According to MACE-MPA-0+D3(BJ) (machine-learned potential), Li2GeS3 (Cmc21) has a formation enthalpy of -1.00 eV per atom. According to PBE, SiGeO₄ (P6₃mc) (remark: doubtful: it includes the strain energy of another functional's geometry) has a formation enthalpy of -2.09 eV per atom. According to LDA, CsCl-type AlRu (uniaxial strain ∥ [001]: -3%) has an electronic DOS in a window of about ±0.2 eV centered on the Fermi energy of 0.747 states/eV per atom, an avg. Fermi velocity v_F of 5.802 10⁵ m/s, a strain-induced change in total energy of 9.655 meV per atom and a uniaxial stress (+ tensile, − compressive) of -8.127 GPa. At the PBE level, AlInS₃ (P6₃/mmc) (uniaxial strain ∥ [112̄0]: +1%) shows a calculated bandgap energy of 1.18 eV. According to r2SCAN, HfBaS₃ (I4/mcm) (remark: doubtful: it includes the strain energy of another functional's geometry) has a relative energy E_rel (reference: P4mm structure) of -21.82 meV per atom. According to PBE, Co₂Pt₄Ge₃ (Amm2) has an electronic DOS in a window of about ±0.2 eV centered on the Fermi energy of 0.656 states/eV per atom, a near-E_F spin polarization of -42.47 % and a largest on-site spin moment of 0.794 μB. At the SevenNet-l3i5 (machine-learned potential) level, cubic Mn3Ga (Fm-3m) (+1% biaxial strain in the (001) plane, other dimensions held) (remark: not the ground state) shows a strain-induced change in total energy of 0.810 meV per atom and an average in-plane stress (tensile positive) of 1.040 GPa. At the PBEsol level, Cr₃Li₂TeO₈ (R3̄m) shows a largest on-site spin moment of 2.670 μB. According to PBEsol, TaYO₄ (I4̄m2) (using the ScTaO₄ cell parameters) (remark: without LO-TO splitting) has a highest optical phonon frequency at Γ of 775 cm-1. Measurements on unstrained TaYO4 (M fergusonite (monoclinic)) find a highest zone-centre phonon of 825 cm⁻¹ (Raman-active modes only, Raman spectroscopy). At the PBE level, antifluorite Li₂S shows a cell volume per atom of 15.4 Å3/atom. When it is measured, the volume is 15.62 Å³/atom (diffraction). According to AM05, Zn₂Cd₂Se₂TeS (P3) has a directionally averaged hole effective mass (harmonic mean) of 0.258 mₑ. According to LDA, MnCl₂ (C2/m) ([010]–[100] shear strain: +1.5%) has a net magnetic moment μ of 0.00 μB per atom. At the PBEsol level, Sn₃GeO₄ (Cm) (remark: doubtful: it includes the strain energy of another functional's geometry) shows a formation enthalpy of -1.14 eV per atom. At the HSE06 level, SnMg₃S₂Te₂ (P4/mmm) shows a calculated bandgap energy of 0.00 eV. According to PBE, NaLiSi2 (Imm2) (at 1.5 GPa) has a calculated bandgap energy of 0.00 eV. According to Stillinger-Weber (force field), ZnHgSSe (P3m1) has a frequency of the lowest Γ-point optical mode (negative values denote imaginary frequencies) of 68.91 cm-1.